DFT results

Task: estimate the PBEsol result for HfZr3O8 (space group P-4m2).
Answer: C33 318.8 GPa, C44 30.69 GPa, VRH Poisson's ratio 0.329, polycrystalline longitudinal sound velocity 6.362 km s⁻¹, transverse acoustic velocity vT in polycrystalline form 3.209 km s⁻¹ and Debye temperature from elastic wave velocities 481.3 K

Q: What does PBEsol give for AlN (space group Fm3̄m, #225)?
A: The V/N is 8.3 Å3/atom.
In the lab, AlN (P63mc) shows a volume of 10.43 Å³/atom (diffraction).

Q: What does PBEsol give for CaNi₄PbSi₂ (space group P6̄m2, #187)?
A: The D(E) averaged from about 0.2 eV below to about 0.2 eV above EF is 0.662 states/eV per atom.

Task: estimate the PBE result for rock-salt GeTe.
Answer: compression modulus 50 GPa
Experimentally, GeTe (R3m) has a bulk modulus of 36.7 GPa (resonant ultrasound spectroscopy at room temperature).

Q: What does r2SCAN give for Na2Ni3NbO8 (space group R-3m)?
A: The net spin moment is 0.21 μB/atom.

Task: estimate the revTPSS result for ilmenite-type MnGeO3 (space group R-3) (-2.4% uniaxial strain along [0001]).
Answer: net spin moment 0.00 μB/atom

Q: What does LAK give for Y₄Pd₄SiBi (space group P4/m, #83)?
A: The D(E) averaged from about 0.2 eV below to about 0.2 eV above EF is 0.529 states/eV per atom.

Task: estimate the PBE result for Zn₄Bi₂S (space group P4/mmm, #123).
Answer: V/N 25.5 Å3/atom

Q: What does PBEsol give for Ir3NiSi8 (space group R-3m)?
A: The D(E) averaged from about 0.4 eV below to about 0.4 eV above EF is 0.283 states/eV per atom.

Q: What does LDA (VWN) give for Cs2InTiH6 (space group Fm-3m)?
A: The D(E) averaged from about 0.2 eV below to about 0.2 eV above EF is 0.631 states/eV per atom, the near-EF spin polarization is 99.71 % and the largest local magnetic moment (spin contribution) is 0.755 μ_B.

Task: estimate the r2SCAN result for ZnCdGaAl₃O₈ (space group R3m, #160) (-0.75% biaxial strain in the (0001) plane).
Answer: softest optical mode frequency at q = 0 (negative if unstable) 153.2 cm^-1

Task: estimate the PBE+D3(BJ) result for TiZrS2Se2 (space group P3m1).
Answer: V/N 21.1 Å3/atom

Task: estimate the MACE-MPA-0 (machine-learned potential) result for KBiNb₂O₆ (space group Fm3̄m, #225).
Answer: V/N 13.6 Å3/atom

Task: estimate the PBEsol result for GaAl2 (space group I4/mmm).
Answer: V/N 16.6 Å3/atom

Q: What does r2SCAN give for a sheet of Hf4TiSe10 (+2% biaxial strain in its plane)?
A: The average nearest-neighbor distance is 2.650 angstrom, the out-of-plane distance between the outermost atoms is 3.083 angstrom, the minimum first-shell coordination distance d_min of Hf is 2.658 angstrom and the distance from hafnium to the furthest atom in its first coordination sphere is 2.696 angstrom.

Task: estimate the r2SCAN result for Ba4Zr3VO12 (space group P4/mmm).
Answer: net spin moment 0.05 μB/atom